Task: estimate the r2SCAN result for NaSrIrH₆ in No. 156.
Answer: lowest optical phonon frequency at Γ (imaginary shown as negative) 90.01 1/cm, mean electronic dielectric constant ε_∞ 3.798, orientationally averaged refractive index in the long-wavelength limit 1.949 and birefringence (n_e − n_o) -0.106

Q: What does HSEsol+SOC give for CsZn₂ in No. 74 (same cell size and shape as CsHg₂)?
A: The density of states within about 0.2 eV of the Fermi energy is 0.463 states/eV per atom.

Q: What does r2SCAN+D3(BJ) give for ScCuSe2 in P-421m?
A: The formation energy per atom is -1.28 eV per atom.

Q: What does r2SCAN give for Cu2ZnSnSe2S2 in Pmn21?
A: The volume per atom is 21.4 Å³/atom.

Task: estimate the PET-OMat-S (machine-learned potential) result for LaPdTe in No. 187.
Answer: modulus of rigidity (Hill average) 32.64 GPa, isotropic Young's modulus in the Voigt–Reuss–Hill (VRH) scheme 85.74 GPa, C11 136.9 GPa, C12 81.34 GPa, C13 45.12 GPa and C33 97.01 GPa

Q: What does r2SCAN give for BeSiAs₂ in No. 33?
A: The formation energy per atom is -0.29 eV per atom.

Q: What does PET-OMat-S (machine-learned potential) give for In₃Ga₃Sb₅As in No. 156?
A: The modulus of rigidity (Hill average) is 22.18 GPa, the isotropic Young's modulus in the Voigt–Reuss–Hill (VRH) scheme is 56.10 GPa, the C11 is 71.74 GPa, the C12 is 24.59 GPa, the C13 is 20.81 GPa and the C33 is 82.00 GPa.

Q: What does HISS give for YNi₃Al₂ in No. 65 (same cell size and shape as YNi₃Ga₂)?
A: The density of states within about 0.2 eV of the Fermi energy is 0.505 states/eV per atom.

Task: estimate the r2SCAN result for In2AlP2As in P3m1 (-4.5% biaxial strain in the (0001) plane).
Answer: strain energy 52.03 meV/atom and average in-plane normal stress (+ tensile, − compressive) -7.895 GPa

Q: What does HSE06 give for Sr₂AuAl in No. 160 (remark: without LO-TO splitting)?
A: The highest Γ-point phonon frequency is 253 1/cm.

Q: What does r2SCAN+rVV10 give for Mg₃Pt₂Cu in No. 65?
A: The density of states within about 0.2 eV of the Fermi energy is 0.318 states/eV per atom.

Task: estimate the TPSS result for Co₂In₂Ge in No. 164.
Answer: calculated E_g 0.00 eV

Task: estimate the r2SCAN result for Ti₂ZrNi₄Sb₄ in No. 121 (shear strain of +3% between the [100] and [001] directions) (remark: without LO-TO splitting).
Answer: highest Γ-point phonon frequency 274 1/cm

Task: estimate the HISS result for LaPt₂CuSi₂ in No. 164 (same cell size and shape as LaPt₂PdSi₂).
Answer: calculated E_g 0.00 eV

Q: What does RPA@r2SCAN give for TlIn₃F₄ in No. 107?
A: The formation energy per atom is -1.73 eV per atom.

Q: What does Tersoff (force field) give for silicon(IV) oxide in No. 5 ((010) plane strained biaxially by -2.4%, remaining dimensions unchanged)?
A: The lowest optical phonon frequency at Γ (imaginary shown as negative) is 57.13 1/cm.

Q: What does LDA give for CoFCl in No. 11 (remark: doubtful: it relaxed to a cell whose proportions differ from the given one's by over 8%; without LO-TO splitting)?
A: The highest Γ-point phonon frequency is 393 1/cm.

Task: estimate the rVV10 result for Cu₂SiCl₆ in No. 146.
Answer: modulus of rigidity (Hill average) 9.17 GPa, isotropic Young's modulus in the Voigt–Reuss–Hill (VRH) scheme 24.62 GPa, C11 57.26 GPa, C12 30.02 GPa and C13 9.16 GPa

Q: What does PET-MAD-S 1.6+D3(BJ) (machine-learned potential) give for wurtzite ZnTe in P63mc?
A: The volume per atom is 28.0 Å³/atom.
Measurements on it find a volume of 27.59 Å³/atom (diffraction).

Task: estimate the PBEsol result for TiRh2Zn in Fm-3m.
Answer: ρ(300 K) 13.2 μΩ·cm

Task: estimate the r2SCAN+SOC result for HgInPSe in R3m.
Answer: formation energy per atom -0.35 eV per atom

Task: estimate the HSE06 result for CsInBr₃ in No. 44 (under biaxial strain of -4.5% in the (001) plane).
Answer: calculated E_g 3.56 eV

Q: What does r2SCAN give for HfZrPd₃Ag in No. 44?
A: The mass density is 11.10 g/cm3, the average distance from each atom to its closest neighbor is 2.799 Å, the cell parameter a is 4.894 Å, the lattice parameter b is 4.894 Å, the cell parameter along the c axis is 17.41 Å and the average bond length from Hf to its 10 closest atoms is 2.851 Å.

Q: What does N12 give for CaB₂S₄ in No. 66?
A: The CBM effective mass is 0.63 m_e.